Calculated properties

crystal & space group & experimental value & functional & remark & result \\
\hline
GdScO3 (gadolinium scandate) & Imma & - & r²SCAN & - & K0 167 GPa \\
SrCuZn2F8 & Cmmm & - & r²SCAN & - & magnetic moment on the copper atom 0.79 μ_B \\
Mg3Ir8B6 & Fmmm & - & r²SCAN & - & 5d-projected local density of states at the Fermi level per eV per iridium atom 0.23; 2p-projected local density of states at the Fermi level per eV per boron atom 0.077 \\
Zr4NbFe5 & P4/mmm & - & r²SCAN & - & NN Nb–Fe separation 2.66 Å; NN Zr–Fe separation 2.73 Å \\
GeO2 (germania) & P6322 & GeO2 (P42/mnm): volume 9.26 Å³/atom (diffraction) & r²SCAN & - & volume 18 Å³/atom \\
Ca2Pt4InGe3 & P-4m2 & - & r²SCAN & - & unscreened Drude plasma frequency ħω_p 4.64 eV; lowest bare plasma energy over all polarisations 3.08 eV; lowest plasmon energy ħω_pl 14.17 eV; localized surface plasmon resonance quality factor −ε1/ε2 at 633 nm 0.64; fraction of incident sunlight absorbed by an opaque specimen 36 %; T_vis of a 10 nm film 37 % \\
MgPd6Si4 & P-6m2 & - & r²SCAN & - & unscreened Drude plasma frequency ħω_p 4.14 eV; lowest bare plasma energy over all polarisations 3.99 eV; lowest plasmon energy ħω_pl 17.76 eV; localized surface plasmon resonance quality factor −ε1/ε2 at 633 nm 0.05; fraction of incident sunlight absorbed by an opaque specimen 41 %; T_vis of a 10 nm film 28 % \\
Hf5Fe4Ir & P4/mmm & - & r²SCAN & - & Drude plasma frequency 3.26 eV; Fermi-surface rms average of vF 4.32 ×10⁵ m/s; interconnect figure of merit ρλ 21.7 ×10⁻¹⁶ Ω m²; ωp,min 3.07 eV; Drude plasma energy (maximum over directions) 3.62 eV; figure of merit ρλ along the optimal transport axis 19.5 ×10⁻¹⁶ Ω m² \\
BaSc2Sb2O & P4/mmm & - & r²SCAN+rVV10 & - & O-site Vzz -1.69 ×10²¹ V/m²; η of the EFG at O 0.00; O quadrupolar coupling magnitude 1.05 MHz; position of the highest-frequency peak in the oxygen NQR spectrum 0.314 MHz \\
BiMn(BO3)2 & P-1 & - & r²SCAN+U & - & average on-site plus induced spin moment μs per Mn 4 μ_B \\
CsPrS2 & P63/mmc & - & r²SCAN+rVV10 & - & energy separation between the two highest valence bands 0.00 eV \\
La4AgIn3 & P4/mmm & - & r²SCAN & - & Drude plasma frequency 3.23 eV; Fermi-surface rms average of vF 4.11 ×10⁵ m/s; interconnect figure of merit ρλ 23.1 ×10⁻¹⁶ Ω m²; ωp,min 3.22 eV; Drude plasma energy (maximum over directions) 3.23 eV; figure of merit ρλ along the optimal transport axis 22.3 ×10⁻¹⁶ Ω m² \\
RbYbCoO3 & Cmcm & - & r²SCAN+U shifted to the HSE06 gap & - & static refractive index n(0) 1.77; electronic contribution to the dielectric constant 3.15; real part of the complex refractive index at 589 nm 1.81; long-wavelength birefringence 0.124; birefringence at a wavelength of 589 nm 0.142; constringence 31 \\
NaClO4 (sodium perchlorate) & Pnma & NaClO4 (Cmcm): formation enthalpy -383.3 kJ/mol (298.15 K, evaluated thermochemical table) & r²SCAN & - & ΔEf -0.6 eV/atom \\
Ag2MnGeSe4 & Pmn21 & - & r²SCAN+rVV10 & - & K0 51 GPa \\
Cr2VTe6 & C2/m & - & r²SCAN+rVV10 & - & 3d-projected local density of states at the Fermi level per eV per chromium atom 0.21; 3d-projected local density of states at the Fermi level per eV per vanadium atom 0.93; 5s-projected local density of states at the Fermi level per eV per tellurium atom 0.006; 5p-projected local density of states at the Fermi level per eV per tellurium atom 0.31 \\
ZnHfN2 & R-3m & - & HSE & - & calculated smallest direct gap 3.22 eV; calculated E_gap with SO coupling 2.18 eV; calculated minimum direct band gap with spin-orbit coupling 3.20 eV \\
TiRuRhGa & F-43m & - & r²SCAN & - & absorption cross section per unit volume of a small sphere in water from 400 to 700 nm 6.7 μm²/μm³; absorption cross section per unit volume of a small sphere in water from 700 to 1350 nm 2.5 μm²/μm³ \\
Cs5SiP3 & Pnma & - & r²SCAN+rVV10 & - & K0 19 GPa \\
HfNbSe4 & C2/m & - & r²SCAN+rVV10 & - & ⟨V_Bader⟩(Hf) 12.9 Å³; ⟨V_Bader⟩(Nb) 13.6 Å³; ⟨V_Bader⟩(Se) 28.6 Å³ \\
Ta2CrB2 & P4/mbm & - & r²SCAN & - & C11 580 GPa; C12 138 GPa; C13 168 GPa; C33 552 GPa; C44 254 GPa; C66 203 GPa \\
AuTe2Cl & Cmcm & - & r²SCAN+rVV10 & metallic, and in good metals electrons carry most of the heat & K/μ 2.25; longitudinal sound velocity 3.04 km s⁻¹; S-wave velocity VS 1.60 km s⁻¹; average sound velocity 1.79 km s⁻¹; Debye temperature θD 179 K; lower limit of lattice thermal conductivity 0.39 W/(m·K) \\
Li2CuAl2 & R-3m & - & r²SCAN & - & per-atom electron population of the occupied Cu(3d) states 9.7; DOS-weighted average of E − EF over occupied Cu 3d states -3.97 eV; per-atom electron population of the occupied Al(3p) states 2.7; DOS-weighted average of E − EF over occupied Al 3p states -3.18 eV \\
NaPu(PO4)2 & C2/m & - & r²SCAN & - & magnetic moment on the plutonium atom 2.82 μ_B \\
HfPt6Al & P4/mmm & - & r²SCAN & - & absorption cross section per unit volume of a small sphere in water from 400 to 700 nm 8.6 μm²/μm³; absorption cross section per unit volume of a small sphere in water from 700 to 1350 nm 2.8 μm²/μm³ \\
Na2MgGeSe4 & I-42m & - & r²SCAN shifted to the HSE06 gap & - & refractive index perpendicular to the c axis at 589 nm 2.43; n (E ∥ c, λ = 589 nm) 2.58 \\
Tl2Cu(SeO3)2 & C2/m & - & r²SCAN+rVV10 & - & total magnetic moment per atom 0.0 μB/atom \\
SrScAsO & Pmc21 & - & r²SCAN & - & ⟨V_Bader⟩(Sr) 20.5 Å³; ⟨V_Bader⟩(Sc) 11.6 Å³; ⟨V_Bader⟩(As) 48.3 Å³; ⟨V_Bader⟩(O) 18.6 Å³ \\
Bi2CoTiO6 & R3 & - & r²SCAN+U & - & total magnetic moment per atom 0.0 μB/atom \\
KCuI2Br6 & P-1 & - & r²SCAN+rVV10 & - & volume 34 Å³/atom \\
NaSrYCl6 & P-31c & - & r²SCAN+rVV10 & - & energy separation between the two highest valence bands 0.01 eV \\
MgTiPt2Bi2 & I-42d & - & r²SCAN & - & NN Ti–Pt separation 2.68 Å; NN Pt–Bi separation 2.74 Å; NN Mg–Pt separation 2.86 Å \\